First-principles data

According to r2SCAN, Fe3Ge (Pm-3m) has a cell volume per atom of 12.3 Å³/atom. When Fe3Ge (P63/mmc) is measured, the volume is 12.21 Å³/atom (diffraction). At the r²SCAN+rVV10 level, triclinic Ta2SbO7 (P1, #1) shows a cell volume per atom of 12.2 Å³/atom. At the r2SCAN level, AlB2-type MgB2 (P6/mmm, #191) shows a cell volume per atom of 9.6 Å³/atom. As measured, it has a volume of 9.68 Å³/atom (diffraction). According to r²SCAN+U+rVV10, trigonal MnGeTeO6 (P-31c, #163) has a cell volume per atom of 11.2 Å³/atom. According to r2SCAN, half-Heusler RhTiSb has a cell volume per atom of 19.0 Å³/atom. According to r2SCAN, Ra3BaBi2O9 (P-1) (no spin) has a cell volume per atom of 18.1 Å³/atom. According to r2SCAN, monoclinic NiFeAs2 (P2_1/m, #11) has a cell volume per atom of 14.2 Å³/atom. At the r2SCAN level, orthorhombic Tc2W2H3 (Pbam, #55) shows a cell volume per atom of 9.4 Å³/atom. According to r2SCAN, Cu4Si3 (P-4m2) has a cell volume per atom of 13.6 Å³/atom. At the r2SCAN level, hexagonal HfMnN2 (P6_3mc, #186) shows a cell volume per atom of 12.3 Å³/atom. According to r²SCAN+rVV10, monoclinic GaHgTeSeI (Cm, #8) has a cell volume per atom of 31.7 Å³/atom. According to r²SCAN+U+rVV10, BiCoGeO5 (P21/c) (no spin) has a cell volume per atom of 12.2 Å³/atom. At the r2SCAN level, orthorhombic CuRhRaH6 (Cmcm, #63) shows a cell volume per atom of 11.8 Å³/atom. At the PBEsol level, hexagonal MoV2ScMgN5 (P6_3mc, #186) shows a cell volume per atom of 9.4 Å³/atom. According to r2SCAN, rhombohedral MnMgF6 (R-3, #148) has a cell volume per atom of 11.7 Å³/atom. According to PBEsol, trigonal Ga3Rh4Fe2Ti2Li (P-3m1, #164) has a cell volume per atom of 12.8 Å³/atom. According to r²SCAN+U, orthorhombic V3Mg5O8 (Amm2, #38) has a cell volume per atom of 9.6 Å³/atom. At the r²SCAN+rVV10 level, InSiS (R3m) shows a cell volume per atom of 25.1 Å³/atom. According to r²SCAN+U, triclinic AlVO5B (P-1, #2) has a cell volume per atom of 8.7 Å³/atom. According to r²SCAN+rVV10, monoclinic ZrMgSe3 (P2_1/m, #11) has a cell volume per atom of 23.9 Å³/atom. According to r2SCAN, monoclinic OsBa2C2 (C2/m, #12) has a cell volume per atom of 23.5 Å³/atom. At the r2SCAN level, SrPtAs2O5 (P21/c) shows a cell volume per atom of 15.8 Å³/atom. At the r²SCAN+U level, triclinic Mo2CrFe3O12 (P-1, #2) shows a cell volume per atom of 11.7 Å³/atom. According to r²SCAN+rVV10, rhombohedral Sb2TeS2 (R3m, #160) has a cell volume per atom of 26.9 Å³/atom.